Computed values

Calculations on Ca₂ZnO₃ in P6̄m2 with SevenNet-0 (machine-learned potential) yield an average volume per atom of 15 Å³ per atom. With rev-vdW-DF2, we obtain for L21-TiNi₂Al an average volume per atom of 13 Å³ per atom. With EAM (force field), we obtain for CoAl₃ in R3̄m (remark: doubtful: it relaxed to a cell whose proportions differ from the given one's by over 8%) an average volume per atom of 15 Å³ per atom. Calculations on Ru₃Ir in Pmm2 with DFT-LDA yield an average volume per atom of 13 Å³ per atom. With DFT (PBEsol), we obtain for CaSrZr₂O₆ in P4/mmm an average volume per atom of 14 Å³ per atom. Calculations on BaCaHfTiO₆ in I4̄ (under an applied pressure of 2.5 GPa) with PET-OMAD-S+D3(BJ) (machine-learned potential) yield an average volume per atom of 12 Å³ per atom. Calculations on SnSeTe in P3m1 (uniaxial [11̄00] strain of -0.75%) with DFT-LDA yield an average volume per atom of 26 Å³ per atom. With optB88-vdW, we obtain for CrSBr in Pmmn (spins alternating (110) planes) an average volume per atom of 22 Å³ per atom. With EAM (force field), we obtain for Pt₂Ni₃Cu₅ in C2/m an average volume per atom of 12 Å³ per atom. With MACE-MPA-0 (machine-learned potential), we obtain for AuAsO₂ in R3̄m an average volume per atom of 15 Å³ per atom. Calculations on CdHgSeTe in P3m1 (-1.5% uniaxial strain along [0001]) with PBE+D3(BJ) yield an average volume per atom of 32 Å³ per atom. With rVV10, we obtain for CdPbSe2 in P4mm (at 2 GPa) an average volume per atom of 27 Å³ per atom. With DFT (PBE), we obtain for TaSi in Fm3̄m an average volume per atom of 17 Å³ per atom. Measurements on BN (F-43m) find a volume of 5.91 Å³/atom (diffraction). With DFT-LDA, we obtain for BN in P6̄m2 an average volume per atom of 9 Å³ per atom. Calculations on ordered In₀.₂₅Ga₀.₇₅N in Pm with GFN1-xTB (tight binding) yield an average volume per atom of 14 Å³ per atom. In the lab, unstrained TiN (Fm-3m) shows a volume of 9.49 Å³/atom (diffraction). With MEAM (force field), we obtain for osbornite (TiN) (-1.5% isotropic strain within the (110) plane) an average volume per atom of 9 Å³ per atom. Experiment gives Ti (P63/mmc) a volume of 17.66 Å³/atom (diffraction). With PET-OMat-S (machine-learned potential), we obtain for face-centered cubic Ti an average volume per atom of 17 Å³ per atom. Calculations on PbSiSb₂ in R3m with r²SCAN+rVV10 yield an average volume per atom of 35 Å³ per atom. Calculations on Ag₆SiMoO₈ in R3 with PET-OMat-S (machine-learned potential) yield an average volume per atom of 16 Å³ per atom. In experiments on Nb (Im-3m), the volume is 18.07 Å³/atom (diffraction). With DFT (PBE), we obtain for Nb in Fm3̄m an average volume per atom of 19 Å³ per atom. With r2SCAN meta-GGA, we obtain for Sr₂SO in P4/mmm an average volume per atom of 23 Å³ per atom. With DFT (PBE), we obtain for Pb₂SnTiO₆ in P4/mmm an average volume per atom of 13 Å³ per atom. Calculations on MgCu₄Sn in F4̄3m (uniaxial [110] strain of +1%) with PET-OMat-S (machine-learned potential) yield an average volume per atom of 15 Å³ per atom. With DFT (PBEsol), we obtain for ordered Ta₀.₅Nb₀.₅N in P6̄ an average volume per atom of 11 Å³ per atom.